| Formula | Symmetry | System | Method | Remark | WF [eV] | measured |
|---|---|---|---|---|---|---|
| platinum palladium germanide (PtPdGe2) | Pmc2_1, orthorhombic | (0 1 0) face, 18.8-Å-thick slab | PBE | - | 4.72 | - |
| titanium disilicide | - | slab model of the (010) surface, roughly 8 Å in thickness, outermost Si sites occupied by Al | PBE | - | 4.35 | - |
| fcc lanthanum | Fm-3m, cubic | (0 0 1) face, 15.4-Å-thick slab | PBEsol | - | 2.87 | La (phase not stated): work function 3.3 eV (thermionic) |
| MnP-type nickel monosilicide | - | (0 0 1) face, 11.3-Å-thick slab | PBEsol | - | 4.54 | NiSi (Pnma): work function 4.84 eV (approximate value) |
| W2Re | Fmmm | (001) surface, 19.9 Å film | PBEsol | - | 5.04 | - |
| hafnium titanium silicide (HfTiSi2) | Pmn2_1, orthorhombic | (1 0 0) face, 7.4-Å-thick slab | r2SCAN | - | 3.75 | - |
| cesium zirconium arsenide (CsZr2As2) | I4/mmm, tetragonal | (1 0 0) face, 6.8-Å-thick slab | PBE | - | 2.91 | - |
| bismuth selenide (Bi3Se4) | - | substitutional Te on the Se site (Te_Se) (6-fold site) in a sheet, 1/16 substitution | r2SCAN | - | 4.58 | - |
| dicalcium nitride | R-3m, rhombohedral | (11-20) face, 9.0-Å-thick slab | PBE | - | 2.35 | Ca2N (R-3m): work function 3.5 eV (photoemission) |
| titanium molybdenum nitride (TiMoN) | Imma, orthorhombic | (1 0 0) face, 8.3-Å-thick slab | optB88-vdW | - | 3.72 | - |
| vanadium | - | slab model of the (110) surface, slab thickness of about 11 Å | LDA | - | 5.00 | - |
| B19 IrW | - | (1 0 0) face, 6.7-Å-thick slab | LDA | - | 4.96 | - |
| PtTe | R-3m | sheet, 2 layers | r2SCAN+rVV10 | - | 4.82 | - |
| rocksalt hafnium nitride | Fm-3m, cubic | (1 1 0) face, 9.5-Å-thick slab | LDA | - | 3.68 | HfN (Fm-3m): work function 3.7 eV |
| molybdenum nickel silicide (MoNiSi) | F-43m, cubic | (1 1 0) face, 5.9-Å-thick slab | PBE | - | 4.74 | - |
| In2TeSe | P4/mmm | (110) surface, 15.3 Å film | r2SCAN | - | 4.32 | - |
| CoFe intermetallic | P2_1/m, monoclinic | (0 1 0) face, 5.9-Å-thick slab | PBEsol | - | 4.97 | - |
| HfZrCN | Pmn21 | (100) surface, 8.1 Å film | r2SCAN+D3(BJ) | - | 3.62 | - |
| Mo4SSeTe6 | - | 2D slab | PBEsol | doubtful | 4.78 | - |
| scandium vanadium boride (ScVB2) | P2_1/m, monoclinic | (0 1 0) face, 9.2-Å-thick slab | PBE | - | 3.61 | - |
| nickel | - | slab model of the (111) surface, slab thickness of about 10 Å | PBE | - | 5.09 | - |
| ZrNi intermetallic | - | slab model of the (001) surface, slab thickness of about 8 Å | revPBE+SOC | - | 3.77 | - |
| NiAgCu2 intermetallic | P2_1/m, monoclinic | (0 1 0) face, 6.6-Å-thick slab | r2SCAN+rVV10 | - | 4.40 | - |
| iron nickel boride (FeNiB) | Ima2, orthorhombic | (0 1 0) face, 10.0-Å-thick slab | PW91 | - | 4.03 | - |